DFT results

Lu2S3 (R-3m), -1% biaxial strain in the (0001) plane | r²SCAN+D3(BJ) | computed E$_g$ 2.46 eV; vs observed: unstrained Lu2S3 (corundum, R-3c): band gap 3.18 eV
GeRu$_2$Si (P2$_1$) | DFT-r2SCAN | computed E$_g$ 0.19 eV; vs observed: RuSi0.5Ge0.5 (alloy, P213): band gap 0.2 eV (electrical transport)
CsSnF3 (R3c) | DFT-r2SCAN | computed E$_g$ 4.12 eV
AlC$_2$TiV$_2$ (P6$_3$/mmc) | DFT-HSE06 | computed E$_g$ 0.00 eV
Co$_2$Ta (I4$_1$/amd) | DFT-r2SCAN | computed E$_g$ 0.00 eV
Cs2SeS2 (Cmc21), -2% uniaxial strain along [001] | DFT-r2SCAN | computed E$_g$ 1.45 eV
rock-salt BaS (Fm-3m), +0.8% biaxial strain in the (111) plane | QSGW | computed E$_g$ 4.13 eV; vs observed: unstrained BaS (Fm-3m): band gap 3.81 eV (an indirect gap, at an unstated temperature)
Au$_4$TiZn$_3$ (P4/mmm) | DFT-r2SCAN | computed E$_g$ 0.00 eV